DFT results

We ran r2SCAN+U on FeSbO4 (I41md) and found that its largest atomic moment is 4.00 μB, its magnetisation is 0.00 T and its lead of parallel spins over the best other order is -102 meV per magnetic atom. We ran PBEsol+DMFT at 600 K with a fixed double counting on Ba1 Ga1 Mn1 (No. 129) (double counting: fixed, kelvin: 600) and found that its magnetic ions' share of the states at the poorer edge of the gap by DMFT, taken as 0 if there is no gap or a wide band sets it is 0.0 %. When Ge1 O2 (No. 164) is calculated with PBE, the net moment is 0.00 μB/atom. When (SF3)(BF4) (R3m) is calculated with r2SCAN+D4, the volume is 14.3 Å³/atom. Measurements on (SF3)(BF4) (Pnma) find a volume of 13.77 Å³/atom (diffraction). We ran HSEsol on As1 Be1 Na1 (No. 187) and found that its calculated least direct gap is 1.91 eV, its density is 3.15 g/cm³ and its energy above competing phases is 24 meV/atom. When As1 Be1 Na1 (Ni2In type, P63/mmc) is measured, the density is 3.16 g/cm³ (directly measured density). We ran HSE06 on C1 Pt1 Sc2 (No. 194) and found that its calculated least direct gap is 0.40 eV. We ran r2SCANh on H3 La2 Sb1 (No. 164) and found that its volume is 18.5 Å³/atom. When Bi2 Na3 O12 P3 (No. 176) is calculated with r2SCAN, the net moment is 0.00 μB/atom. When Al1 F6 Tl3 (No. 148) is calculated with r2SCAN+rVV10, the volume is 16.7 Å³/atom. When As2 Cl3 F3 (No. 31) is calculated with r2SCAN+rVV10, the volume is 22.0 Å³/atom. When Co2 Fe1 Ga5 (No. 84) is calculated with r2SCAN, the energy of formation is -0.12 eV/atom. We ran r2SCAN on K1 Na1 O4 S1 (No. 9) and found that its density is 2.42 g/cm³, its energy above competing phases is 32 meV/atom and its cohesive energy is 4.30 eV/atom. We ran r2SCAN+D4 on Br1 N3 S4 (No. 63) and found that its net moment is 0.00 μB/atom. We ran r2SCAN+D4 on SbCl5 (P63/mmc) and found that its volume is 31.4 Å³/atom. Experimentally, it has a volume of 31.50 Å³/atom (diffraction). We ran r2SCAN+rVV10 on half-Heusler TiRhSb (No. 216) and found that its volume is 18.8 Å³/atom. When CoRu2Be3 (P63/mmc) is calculated with r2SCAN, the energy of formation is -0.25 eV/atom. When PtSnBr6 (R3) is calculated with r2SCAN+rVV10, the density is 5.36 g/cm³, the energy above competing phases is 64 meV/atom and the cohesive energy is 2.82 eV/atom. We ran PBE on Pd1 V5 (No. 182) and found that its net moment is 0.00 μB/atom. When monoclinic Li₂MnO₃ is calculated with HSE06, the net moment is 0.00 μB/atom. When K1 Ni3 P1 (No. 107) is calculated with r2SCAN+rVV10, the density is 5.56 g/cm³, the cohesive energy is 3.83 eV/atom and the states at Fermi level is 0.564 per eV per atom. When Fe2OCl4 (C2/c) is calculated with r2SCAN+U+rVV10, the density is 2.60 g/cm³. When Mn2 O6 Ta1 (No. 65) is calculated with r2SCAN+U, the volume is 10.5 Å³/atom. We ran PBE on Cs2SrSn4 (I4/mcm) and found that its energy of formation is -0.35 eV/atom. We ran r2SCAN on Ba1 Pb1 Pt2 (No. 194) and found that its volume is 26.8 Å³/atom. When CdPbPo2 (P212121) is calculated with r2SCAN+rVV10, the density is 8.71 g/cm³ and the energy above competing phases is 58 meV/atom. When Pb2Lu2O7 (Fd-3m) is calculated with r2SCAN, the energy of formation is -2.25 eV/atom. We ran r2SCAN on Ba1 Ge2 Ru2 (No. 139) and found that its net moment is 0.00 μB/atom. We ran r2SCAN+rVV10 on Pt3 Sb4 Zr3 (No. 220) and found that its shear modulus is 57 GPa and its Young's modulus is 150 GPa. We ran r2SCAN+rVV10 on ordered TlSe₀.₅S₀.₅ (No. 69) and found that its energy of formation is -0.35 eV/atom. When kagome FeSn (P6/mmm) is calculated with PBE, the volume is 18.0 Å³/atom. Measurements on it find a volume of 18.15 Å³/atom (diffraction). When Mn7 O12 (No. 2) is calculated with r2SCAN+U, the net moment is 1.32 μB/atom. We ran r2SCAN on Li1 O12 Te2 V3 (No. 2) and found that its energy of formation is -2.03 eV/atom.